DFT results

Within r2SCAN+rVV10, monoclinic Bi2GaMnO6 (Cm) is found to have a volume of 13 Å³ per atom.
GaNaO6Si2 clinopyroxene was studied in PBE, where its volume equals 11 Å³ per atom. Experiment gives GaNaO6Si2 (C2/c) a volume of 10.43 Å³/atom (295 K, diffraction).
tetragonal F3KNbO (P4mm) was studied in PBEsol, where its volume equals 18 Å³ per atom.
Within PBE, NaBF4 (C2221) is found to have a volume of 22 Å³ per atom. Measurements on NaBF4 (Cmcm) find a volume of 12.11 Å³/atom (diffraction).
Within r2SCAN+rVV10, trigonal Br6Cs2NbV (P-3m1) is found to have a volume of 31 Å³ per atom.
Y2Hf4O11 (P-1) was studied in PBE, where its volume equals 12 Å³ per atom.
Within r2SCAN, trigonal AsNOTh2 (P3m1) is found to have a volume of 20 Å³ per atom.
Within r2SCAN+rVV10, cubic IPtSb (F-43m) is found to have a volume of 31 Å³ per atom.
Within PBE0, RbTeF5 (I4mm) is found to have a volume of 30 Å³ per atom. In experiments on RbTeF5 (Pnma), the volume is 18.03 Å³/atom (diffraction).
Within r2SCAN, ZrNiAl2 (Cmcm) is found to have a volume of 16 Å³ per atom.
Within r2SCAN, tetragonal CoLi2O2 (P-4m2) is found to have a volume of 9 Å³ per atom.
Within r2SCANh, trigonal O8PbRe2 (P-3m1) is found to have a volume of 17 Å³ per atom. Experiment gives O8PbRe2 (P31m) a volume of 15.33 Å³/atom (diffraction).
Within r2SCAN+U, tetragonal BaFe2O4 (I-4) is found to have a volume of 17 Å³ per atom. Measurements on BaFe2O4 (Cmc21) find a volume of 15.40 Å³/atom (diffraction).
tetragonal HgSiTe4Tl2 (I-42m) was studied in HSEsol, where its volume equals 31 Å³ per atom.
Within r2SCAN, orthorhombic CLiN (Pmmn) is found to have a volume of 12 Å³ per atom. In the lab, CLiN (Pnma) shows a volume of 17.69 Å³/atom (diffraction).
Within r2SCAN, Be2SbF7 (C2/m) is found to have a volume of 15 Å³ per atom.